Formula  Symmetry  System  Theory  Remark  Result  lab value
GaNbO4  F-43m  -  r²SCAN+D3(BJ)  -  volume 24.9 Å^3/atom  GaNbO4 (C2): volume 12.59 Å³/atom (diffraction)
BaCuO2 (barium cuprate)  Cmmm  -  HSE06  -  volume 15.1 Å^3/atom  -
LiAgCaPbBr6  R3  -  PBEsol  -  elastic constant C44 8.81 GPa; highest phonon frequency at q = 0 for the cell used in the calculation 217.4 cm⁻¹; energy relative to the composition-weighted average of Li2CaPbBr6 and Ag2CaPbBr6 in their R3 forms 2.798 meV atom⁻¹; polycrystalline Poisson's ratio ν (Hill average) 0.373; speed of sound (longitudinal, polycrystalline) 2.752 km/s; transverse acoustic velocity vT in polycrystalline form 1.238 km/s  -
Sn4S5 (tin sulfide)  I4/m  -  r2SCAN  -  lowest optical phonon frequency at Γ (imaginary shown as negative) 57.44 cm⁻¹  -
Ag1 In1 O8 Te2  C2/m  +3% biaxial strain in the (001) plane, other dimensions held  PET-MAD-S 1.6 (machine-learned potential)  doubtful: it relaxed to a cell whose proportions differ from the given one's by over 8%  lowest optical phonon frequency at Γ (imaginary shown as negative) 49.65 cm⁻¹  -
ordered Cs0.75K0.25Au  Pm-3m  on the lattice of Cs3RbAu4  PBEsol+D3  -  theoretical Eg^dir 0.703 eV  -
Ba2PdAuP2 (barium palladium gold phosphide)  P-6m2  at 4 GPa  HSE06  -  volume 23.7 Å^3/atom  -
wurtzite CdO  P63mc  +2% uniaxial strain along [1-100]  SOGGA  -  volume 16.1 Å^3/atom  unstrained CdO (Fm-3m): volume 12.95 Å³/atom (diffraction)
Nb4B2SnAs  P-6m2  -  HSE06  -  theoretical Eg 0.00 eV  -
L12 CrNi3  Pm-3m  +2% uniaxial strain along [001], other dimensions held  HSE06  doubtful  lowest optical phonon frequency at Γ (imaginary shown as negative) 197.6 cm⁻¹  -
Ni2CuIn intermetallic  I4/mmm  -  SevenNet-0 (machine-learned potential)  without LO-TO splitting  top zone-centre optical mode 231 cm⁻¹  -
Lu2Mn3Fe intermetallic  R-3m  -  SevenNet-0 (machine-learned potential)  -  VRH shear modulus G 18.22 GPa; Hill Young's modulus EH 51.56 GPa; elastic constant C11 117.1 GPa; elastic constant C12 85.11 GPa; elastic constant C13 91.12 GPa; elastic constant C33 148.1 GPa  -
Ru2Al3 intermetallic  I4/mmm  -4.5% biaxial strain in the (110) plane  HSE06  -  theoretical Eg 0.00 eV  -
MnNbPt2 intermetallic  P4/mmm  -  PET-OMat-S (machine-learned potential)  -  VRH shear modulus G 111.5 GPa; Hill Young's modulus EH 279.1 GPa; elastic constant C11 282.5 GPa; elastic constant C12 138.4 GPa; elastic constant C13 134.5 GPa; elastic constant C33 310.2 GPa  -
ordered Cd0.5Zn0.5Se0.5Te0.5  P3m1  -  HSE06  -  theoretical Eg 1.09 eV  -
HgIn2Se2 (mercury indium selenide)  R-3m  -  r2SCAN  -  volume 32.4 Å^3/atom  -
ordered Mg0.5Zn0.5Te  R3m  -  PET-OMat-S (machine-learned potential)  -  direction-averaged lattice contribution to the thermal conductivity at 300 K 7.776 W/m-K; κL perpendicular to c at 300 K 7.717 W/m-K; lattice thermal conductivity parallel to c (300 K) 7.893 W/m-K; isotopically pure lattice thermal conductivity κ_pure at 300 K, averaged over x, y and z 8.017 W/m-K  -
NiCu2 intermetallic  P-3m1  -  HSE06  without LO-TO splitting  top zone-centre optical mode 248 cm⁻¹  -
Mo2Ru  P4/mmm  -  r²SCAN+SOC  -  volume 15.1 Å^3/atom  -
YLuTi2N2O4  C2  -  MACE-MPA-0 (machine-learned potential)  -  highest phonon frequency at q = 0 for the cell used in the calculation 789.8 cm⁻¹  -
SiO2  P6322  -  LDA  -  theoretical Eg^dir 5.439 eV  SiO2 (P42/mnm): optical gap 8.75 eV (single crystal, 290 K, optical absorption threshold)
CsKTiF6 (cesium potassium titanium fluoride)  P312  -  PET-MAD-S 1.6 (machine-learned potential)  -  K0 18 GPa  -
Mg4SSe3  Pm-3m  -1.5% uniaxial strain along [001]  DD-r²SCANH  -  theoretical Eg 3.39 eV  -
LiNbO3-type lithium tantalate  -  +3% uniaxial strain along [0001]  PET-OMat-S (machine-learned potential)  -  E(ε) − E(0) 6.635 meV atom⁻¹; uniaxial stress σ (positive in tension) 6.459 GPa  -
HfTa2N (hafnium tantalum nitride)  P4/nmm  -  SCAN+rVV10  -  theoretical Eg 0.00 eV  -
Ag1 P1 S1  Pnma  +2.4% biaxial strain in the (001) plane  PBEsol+D3(BJ)  -  density of electronic states g(E) within roughly 0.4 eV on either side of the Fermi level 0.087 states/eV per atom  -
C1 O1 Ti2  I4_1/amd  -  SG4  -  volume 9.7 Å^3/atom  -
Ti2InGa  P4/mmm  -  PBEsol  -  ΔEf -0.38 eV/atom  -
Ge1 In3 Sb3 Sn2  R3  -  revTPSS  -  density of electronic states g(E) within roughly 0.4 eV on either side of the Fermi level 0.383 states/eV per atom  -
AlB2-type hafnium diboride  P6/mmm  -  PBEsol  -  ρ(300 K) 4.7 micro-ohm cm  resistivity 11 μΩ cm
TiGeS2Se2  C2/m  on the lattice of SiGeS2Se2  r²SCAN+rVV10  -  lowest optical phonon frequency at Γ (imaginary shown as negative) 35.82 cm⁻¹  -
ordered Hg0.75Zn0.25Te  Pm  -1.2% uniaxial strain along [100]  Stillinger-Weber (force field)  -  E(ε) − E(0) 0.727 meV atom⁻¹; uniaxial stress σ (positive in tension) -0.585 GPa  -